Simulation summary

r2SCAN, at 300 K with vibrations run on Tm2Zn17 (No. 166) finished: volume at 300 K with vibrations by r2SCAN = 15.49 Å³ per atom [lab value: volume 15.91 Å³/atom (diffraction)]
r2SCAN+rVV10 run on KSbP2Se6 (No. 4) finished: largest coupling of a shear thickness vibration = 4.6 %, largest transverse coefficient e31,f of a clamped film = 0.64 C/m², largest harvesting figure e31,f²/ε = 1.4 GPa
r2SCAN meta-GGA run on BaMgIn3 (No. 119) finished: computed band gap = 0.00 eV
r2SCAN meta-GGA run on Pd4ZnAl3 (No. 123) finished: net moment = 0.00 μB per atom
r2SCAN meta-GGA run on RbVB2O6 (No. 33) (remark: without LO-TO splitting) finished: top optical phonon = 1501 cm⁻¹
r2SCAN+D3 run on Lu3H2O3I (No. 160) finished: net moment = 0.00 μB per atom
DFT (PBEsol) run on TcIr3PtBe3 (No. 99) finished: volume = 11.6 Å³ per atom
HSE06 with spin-orbit coupling run on ordered ZrI1.5Cl0.5 (No. 31) finished: computed band gap = 0.84 eV
HSE06+D3 run on LiYSnBr6 (No. 149) finished: volume = 29.8 Å³ per atom
HSE06 hybrid DFT run on PbO (Pbcm) finished: energy of formation = -1.03 eV per atom [lab value: formation enthalpy -217.8 kJ/mol, or -1.129 eV/atom (298.15 K, yellow form)]
r2SCAN+rVV10 run on Na4CdAs2 (No. 166) (remark: without LO-TO splitting) finished: top optical phonon = 263 cm⁻¹
HSE06 hybrid DFT run on β-potassium bismuth sulfide finished: computed band gap = 2.11 eV [lab value: band gap 1.55 eV (powder, diffuse reflectance)]
r2SCAN meta-GGA run on LaAu2In2 (No. 139) finished: volume = 24.0 Å³ per atom
r2SCAN, averaged at 300 K run on tetragonal TlSe (I4/mcm) finished: mean hole mass = 0.52 mₑ [lab value: hole mass 0.6 m_e (tetragonal, density-of-states)]
r2SCAN meta-GGA run on AgAsS2 (Cc) finished: density = 4.80 g/cm³, cohesive energy = 3.05 eV/atom [lab value: AgAsS2 (smithite, C2/c): density 4.88 g/cm³ (directly measured on mineral)]
r2SCAN+rVV10 run on Rb4ZnO3 (No. 2) finished: volume = 21.8 Å³ per atom
HSE06 hybrid DFT run on TlBiSe2 (R-3m) finished: computed least direct gap = 0.50 eV
linear response in PBEsol run on TiNbIn (No. 194) finished: electron-phonon coupling λ = 0.32
HSE06 hybrid DFT run on CaAlTcO6 (F-43m) finished: computed band gap = 1.55 eV
a learned potential, on a structure that the potential relaxed and DFT didn't run on Li4MgWN4 (No. 59) finished: volume by a learned potential, on a structure that it relaxed and DFT didn't = 11.02 Å³ per atom, formation energy by a learned potential, on a structure that it relaxed and DFT didn't = -0.832 eV per atom, energy above rivals by a learned potential, on a structure that it relaxed and DFT didn't = 23 meV per atom
r2SCAN+rVV10 run on CaP3 (P-1) finished: density = 2.76 g/cm³, energy above competing phases = -34 meV/atom, cohesive energy = 3.98 eV/atom, states at Fermi level = 0.01 per eV per atom
DFT (PBEsol) run on Sc3TcOs4 (No. 229) finished: computed band gap = 0.00 eV
time-dependent r2SCAN run on WAl3B8 (R-3m) finished: main peak of electron energy loss by TDDFT = 23.2 eV
r2SCAN meta-GGA run on ScAuGe (No. 186) finished: root-mean-square Fermi velocity = 2.57 10⁵ m/s